{"formula": "PaPt3", "sg": "P63/mmc, No. 194", "xc": "PBEsol + SOC", "free-carrier plasma frequency [eV]": 3.1, "rms Fermi velocity √⟨v_F²⟩ [×10⁶ m/s]": 0.36, "logarithmic moment ω_ln of the Eliashberg function [meV]": 10, "α²F(ω)/ω-weighted RMS phonon energy [meV]": 12, "λ⟨ω²⟩ [meV²]": 39, "median phonon energy weighted by α²F(ω)/ω [meV]": 9.9}
{"formula": "Dy5Ni2Sb", "sg": "I4/mcm", "xc": "DFT-r2SCAN", "free-carrier plasma frequency [eV]": 2.1, "rms Fermi velocity √⟨v_F²⟩ [×10⁶ m/s]": 0.23, "logarithmic moment ω_ln of the Eliashberg function [meV]": 6.2, "α²F(ω)/ω-weighted RMS phonon energy [meV]": 8.9, "λ⟨ω²⟩ [meV²]": 57, "median phonon energy weighted by α²F(ω)/ω [meV]": 6.2}
{"formula": "TiMnAl2", "sg": "P4/mmm, No. 123", "xc": "DFT-PBEsol", "plasma frequency of the majority-spin carriers [eV]": 3.0, "density of states at the Fermi energy in the majority spin channel [per eV per atom]": 0.31, "electron-phonon coupling strength in the majority-spin channel": 0.31, "λ_tr (majority spin)": 0.32, "ω_p for minority-spin electrons [eV]": 2.9, "Fermi-level DOS of minority-spin electrons [per eV per atom]": 0.37}
{"formula": "Y5As4P", "sg": "I4/m", "xc": "DFT-r2SCAN", "free-carrier plasma frequency [eV]": 1.7, "rms Fermi velocity √⟨v_F²⟩ [×10⁶ m/s]": 0.61, "logarithmic moment ω_ln of the Eliashberg function [meV]": 21, "α²F(ω)/ω-weighted RMS phonon energy [meV]": 24, "λ⟨ω²⟩ [meV²]": 54, "median phonon energy weighted by α²F(ω)/ω [meV]": 23}
{"formula": "Sc5Bi4Te", "sg": "I4/m, No. 87", "xc": "DFT-r2SCAN", "ħω_p,a [eV]": 3.0, "c-axis plasma frequency [eV]": 3.0}
{"formula": "Ni3Ge2", "sg": "Pmma, No. 51", "xc": "DFT-r2SCAN", "ħω_p,a [eV]": 3.9, "ω_p (E ∥ b) [eV]": 5.3, "c-axis plasma frequency [eV]": 3.0}
{"formula": "Sc3Sb2Te", "sg": "P63/mmc", "xc": "DFT-r2SCAN", "free-carrier plasma frequency [eV]": 2.7, "rms Fermi velocity √⟨v_F²⟩ [×10⁶ m/s]": 0.46, "logarithmic moment ω_ln of the Eliashberg function [meV]": 18, "α²F(ω)/ω-weighted RMS phonon energy [meV]": 21, "λ⟨ω²⟩ [meV²]": 64, "median phonon energy weighted by α²F(ω)/ω [meV]": 23}
{"formula": "W2CoB2", "sg": "Immm, No. 71", "xc": "DFT-r2SCAN", "ħω_p,a [eV]": 4.4, "ω_p (E ∥ b) [eV]": 5.2, "c-axis plasma frequency [eV]": 3.8}
{"formula": "CaIr2Ge2", "sg": "I4/mmm, No. 139", "xc": "DFT-r2SCAN", "ħω_p,a [eV]": 3.9, "c-axis plasma frequency [eV]": 5.2}
{"formula": "Ni2MnGa", "sg": "I4/mmm, No. 139", "xc": "DFT-PBEsol", "plasma frequency of the majority-spin carriers [eV]": 4.9, "density of states at the Fermi energy in the majority spin channel [per eV per atom]": 0.24, "electron-phonon coupling strength in the majority-spin channel": 0.17, "λ_tr (majority spin)": 0.19, "ω_p for minority-spin electrons [eV]": 1.7, "Fermi-level DOS of minority-spin electrons [per eV per atom]": 0.16}
{"formula": "PtTe", "sg": "R-3m, No. 166", "xc": "PBEsol + SOC", "free-carrier plasma frequency [eV]": 5.9, "rms Fermi velocity √⟨v_F²⟩ [×10⁶ m/s]": 0.79, "N(E_F) for both spins [per eV per atom]": 0.47, "electron-phonon coupling strength": 0.46, "λ_tr": 0.43, "phonon energy ħω where cumulative λ_tr(ω) reaches λ_tr/2 [meV]": 9.1}
{"formula": "TaW", "sg": "Imma", "xc": "PBEsol + SOC", "ħω_p,a [eV]": 7.2, "ω_p (E ∥ b) [eV]": 6.8, "c-axis plasma frequency [eV]": 6.0}
{"formula": "ZrB12", "sg": "Fm-3m", "lab value": "plasma energy 5.5 eV (at 25 K, by infrared reflectivity and ellipsometry, on a single crystal)", "xc": "DFT-r2SCAN", "free-carrier plasma frequency [eV]": 6.6, "rms Fermi velocity √⟨v_F²⟩ [×10⁶ m/s]": 1.18, "N(E_F) for both spins [per eV per atom]": 0.09, "electron-phonon coupling strength": 0.70, "λ_tr": 0.85, "phonon energy ħω where cumulative λ_tr(ω) reaches λ_tr/2 [meV]": 13}
{"formula": "NdSb2 (neodymium diantimonide)", "sg": "Cmce, No. 64", "xc": "DFT-r2SCAN", "free-carrier plasma frequency [eV]": 3.9, "rms Fermi velocity √⟨v_F²⟩ [×10⁶ m/s]": 0.79, "N(E_F) for both spins [per eV per atom]": 0.28, "electron-phonon coupling strength": 0.34, "λ_tr": 0.57, "phonon energy ħω where cumulative λ_tr(ω) reaches λ_tr/2 [meV]": 10}
{"formula": "ZrTi3N4", "sg": "Pm-3m", "xc": "DFT-r2SCAN", "free-carrier plasma frequency [eV]": 7.6, "rms Fermi velocity √⟨v_F²⟩ [×10⁶ m/s]": 0.73, "N(E_F) for both spins [per eV per atom]": 0.42, "electron-phonon coupling strength": 0.90, "λ_tr": 1.23, "phonon energy ħω where cumulative λ_tr(ω) reaches λ_tr/2 [meV]": 23}
{"formula": "Pd6Sn2As", "sg": "P-62m, No. 189", "xc": "DFT-r2SCAN", "ħω_p,a [eV]": 4.3, "c-axis plasma frequency [eV]": 4.3}
{"formula": "V7Si", "sg": "I4/mmm, No. 139", "xc": "DFT-r2SCAN", "free-carrier plasma frequency [eV]": 3.8, "rms Fermi velocity √⟨v_F²⟩ [×10⁶ m/s]": 0.22, "N(E_F) for both spins [per eV per atom]": 1.47, "electron-phonon coupling strength": 1.27, "λ_tr": 1.27, "phonon energy ħω where cumulative λ_tr(ω) reaches λ_tr/2 [meV]": 21}
{"formula": "L12 Cu3Ag", "sg": "Pm-3m, No. 221", "xc": "DFT-r2SCAN", "free-carrier plasma frequency [eV]": 8.5, "rms Fermi velocity √⟨v_F²⟩ [×10⁶ m/s]": 1.14, "N(E_F) for both spins [per eV per atom]": 0.28, "electron-phonon coupling strength": 0.16, "λ_tr": 0.16, "phonon energy ħω where cumulative λ_tr(ω) reaches λ_tr/2 [meV]": 14}
{"formula": "tetragonal pentamolybdenum trisilicide", "xc": "DFT-r2SCAN", "free-carrier plasma frequency [eV]": 3.4, "rms Fermi velocity √⟨v_F²⟩ [×10⁶ m/s]": 0.36, "logarithmic moment ω_ln of the Eliashberg function [meV]": 22, "α²F(ω)/ω-weighted RMS phonon energy [meV]": 25, "λ⟨ω²⟩ [meV²]": 300, "median phonon energy weighted by α²F(ω)/ω [meV]": 21}
{"formula": "Pt5ZnP", "sg": "P4/mmm, No. 123", "xc": "PBEsol + SOC", "ħω_p,a [eV]": 3.8, "c-axis plasma frequency [eV]": 3.6}
{"formula": "Nd2Zn17", "sg": "R-3m, No. 166", "xc": "DFT-r2SCAN", "free-carrier plasma frequency [eV]": 4.3, "rms Fermi velocity √⟨v_F²⟩ [×10⁶ m/s]": 0.75, "N(E_F) for both spins [per eV per atom]": 0.20, "electron-phonon coupling strength": 0.27, "λ_tr": 0.27, "phonon energy ħω where cumulative λ_tr(ω) reaches λ_tr/2 [meV]": 14}
{"formula": "ScRhGa5", "sg": "P4/mmm, No. 123", "xc": "DFT-r2SCAN", "ħω_p,a [eV]": 5.6, "c-axis plasma frequency [eV]": 4.5}
{"formula": "CaPd2As2", "sg": "I4/mmm, No. 139", "lab value": "electron–phonon coupling constant 0.474 (by McMillan's formula, inverted McMillan formula from Tc and the Debye temperature)", "xc": "DFT-r2SCAN", "free-carrier plasma frequency [eV]": 5.0, "rms Fermi velocity √⟨v_F²⟩ [×10⁶ m/s]": 0.71, "N(E_F) for both spins [per eV per atom]": 0.35, "electron-phonon coupling strength": 0.57, "λ_tr": 0.58, "phonon energy ħω where cumulative λ_tr(ω) reaches λ_tr/2 [meV]": 7.6}
{"formula": "Y3ZrN4", "sg": "Cmmm, No. 65", "xc": "DFT-r2SCAN", "ħω_p,a [eV]": 4.8, "ω_p (E ∥ b) [eV]": 4.7, "c-axis plasma frequency [eV]": 4.9}